Calculated properties

formula & symmetry & system & functional & remark & bulk modulus B$_0$ [GPa] & lab value \\
\hline
CrO$_6$W & P6/mmm & - & PET-OMat-S (machine-learned potential) & - & 114 & - \\
Au4CuAl5 & P-6m2 & - & MACE-MPA-0 (machine-learned potential) & doubtful: it relaxed to a cell whose proportions differ from the given one's by over 8% & 91 & - \\
Rb$_2$TiF$_6$ (rubidium hexafluorotitanate) & P$\bar{3}$m1 & - & PBE & - & 21 & - \\
LuO$_7$YZr$_2$ & Imma & - & MACE-MPA-0 (machine-learned potential) & - & 167 & - \\
AgAl$_6$AuLa$_2$ & P4mm & - & PET-OMAD-S (machine-learned potential) & - & 79 & - \\
AsCu$_6$Pt & Fm$\bar{3}$m & - & PET-OMat-S (machine-learned potential) & - & 151 & - \\
Bi$_6$Se$_5$Te & P3m1 & - & PET-OMat-S+D3(BJ) (machine-learned potential) & - & 38 & - \\
Cd2Cu3S3Se2 & R3m & - & MACE-MPA-0 (machine-learned potential) & - & 57 & - \\
IrNiSi$_2$V$_2$ & R3m & - & PET-OMat-S (machine-learned potential) & - & 175 & - \\
MoSe$_4$Sn & P2/m & - & LDA & - & 50 & - \\
L12 Ni$_3$Sn & - & - & MACE-MPA-0 (machine-learned potential) & - & 170 & - \\
CuHfN$_2$Na & P$\bar{4}$m2 & - & PET-MAD-S 1.6 (machine-learned potential) & - & 72 & - \\
Al$_2$AsP & F$\bar{4}$3m & - & GFN1-xTB (tight binding) & - & 69 & - \\
SrMgGe & F-43m & - & vdW-DF-cx & - & 36 & - \\
Cu$_2$FeSiTe$_4$ & Fmm2 & - & SevenNet-0 (machine-learned potential) & - & 49 & - \\
SrCdAsI & Pmm2 & - & SevenNet-l3i5+D3(BJ) (machine-learned potential) & doubtful: it relaxed to a cell whose proportions differ from the given one's by over 8% & 23 & - \\
SrAlSiH & P3m1 & on the lattice of SrAlGeH & PBEsol & - & 50 & - \\
AlAu$_4$Ga$_7$ & Amm2 & - & PET-OMat-S (machine-learned potential) & - & 74 & - \\
Mg & Fm-3m & - & PBEsol & - & 37 & Mg (hcp, P63/mmc): bulk modulus 35.6 GPa (298 K, annealed) \\
Al$_2$Cu$_4$NbTi & P4/mmm & - & PET-OMat-S (machine-learned potential) & - & 141 & - \\
SI$_2$ (sulfur diiodide) & P4$_2$/mnm & on the lattice of SeI2 & rev-vdW-DF2 & - & 7 & - \\
Cd$_3$SeTe$_2$ & I$\bar{4}$m2 & - & PBEsol+D3 & - & 50 & - \\
ClI$_3$In$_4$ & P3m1 & - & LDA & - & 20 & - \\
Al$_4$C$_6$Ta$_3$ & R$\bar{3}$m & - & PET-OMat-S (machine-learned potential) & - & 213 & - \\
ZrGeO4 & P4/nbm & - & rigid-ion Morse (force field) & - & 262 & ZrGeO4 (I41/a): bulk modulus 238 GPa (high-pressure angle-dispersive powder X-ray diffraction) \\
Ge$_3$Ni$_8$Si$_5$ & Pm & - & PET-OMat-S (machine-learned potential) & - & 152 & - \\
Ba$_2$LaO$_6$V & I4/m & - & PET-OMat-S (machine-learned potential) & - & 123 & - \\
AlBP2 & R3m & - & optB88-vdW & - & 101 & - \\
AsCaPZn$_2$ & P3m1 & - & MACE-MPA-0 (machine-learned potential) & - & 60 & - \\
Al2Ru & Fm-3m & - & r²SCAN+rVV10 & - & 138 & - \\
AlAs$_2$In$_3$Sb$_2$ & R3m & - & PET-MAD-S 1.6 (machine-learned potential) & - & 51 & - \\
AgAl$_4$Pd & P4/mmm & - & PET-OMat-S (machine-learned potential) & - & 89 & - \\